Simulation summary

When GaNi₄Nb [C2/m] (biaxially strained by +1% in the (010) plane) is calculated with r2SCAN (remark: without LO-TO splitting), the highest Γ-point phonon frequency is 298 cm^-1. When PdCsBr₃ [C2/m] is calculated with PET-OMat-S (machine-learned potential) (remark: without LO-TO splitting), the highest Γ-point phonon frequency is 249 cm^-1. When Mg₄CsP₃ [P4/mmm] (lattice parameters set to CsMg₄As₃ values) is calculated with r2SCAN, the calculated direct band gap is 1.974 eV. When CdNaRbF₆ [P312] is calculated with PBEsol, the bulk modulus K is 20 GPa. We ran r²SCAN+D3(BJ) on Hf₄N₄At₃Br [Fmm2] and found that its E_f is -1.75 eV/atom. We ran PBEsol on NaLaOS [P4/nmm] and found that its lowest ω_opt(Γ) (< 0 if imaginary) is 58.87 cm^-1, its orientationally averaged electronic relative permittivity ε_r,∞ is 5.067, its orientationally averaged refractive index in the long-wavelength limit is 2.251 and its signed birefringence (n_ε − n_ω) is -0.110. When Ga₃BNSb₃ [Amm2] is calculated with PBEsol, the E_f is 0.12 eV/atom. We ran SevenNet-0 (machine-learned potential) on Mg3CdO4 [P4/nmm] and found that its volume per atom is 10.9 Å3/atom. When ZnTi₄ [I4/mmm] (biaxially strained by +1.2% in the (100) plane) is calculated with HSE06, the DOS near E_F (about ±0.2 eV) is 0.770 states/eV per atom, the total energy per atom referenced to zero strain is 3.845 meV/atom and the average in-plane stress (σ_xx + σ_yy)/2 (tensile > 0) is 2.926 GPa. We ran HSE06 on IrVGe [F4̄3m] and found that its bulk modulus K is 214 GPa. We ran rev-vdW-DF2 on PbMnY [P6₃/mmc] (remark: doubtful: it includes the strain energy of another functional's geometry) and found that its E_f is -0.07 eV/atom. As measured, SnAu (P63/mmc) has a volume of 22.35 Å³/atom (diffraction). When delta-SnAu [P6₃/mmc] is calculated with MACE-MPA-0 (machine-learned potential), the volume per atom is 23.8 Å3/atom. When VNbC [P4/nmm] is calculated with HISS, the DOS near E_F (about ±0.2 eV) is 0.295 states/eV per atom. We ran HSE06 on ordered GaP₀.₅Sb₀.₅ [I4̄2d] and found that its E_f is -0.35 eV/atom. We ran r2SCAN on ordered Mg₀.₄Cd₀.₆Se [I4̄m2] (biaxially strained by -0.5% in the (001) plane) and found that its lattice parameter a is 4.271 Å, its c-axis lattice parameter is 30.38 Å, its density ρ is 4.679 g cm⁻³, its average nearest-neighbour interatomic distance is 2.605 Å, its minimum distance from Cd to its nearest neighbors is 2.648 Å and its first-shell Cd bond distance (max.) is 2.653 Å. When CdTi₂ [P6₃/mmc] is calculated with OFR2, the DOS near E_F (about ±0.2 eV) is 0.564 states/eV per atom, the spin polarization near the Fermi level is 22.72 % and the largest local spin magnetic moment μ_spin is 0.994 Bohr magnetons.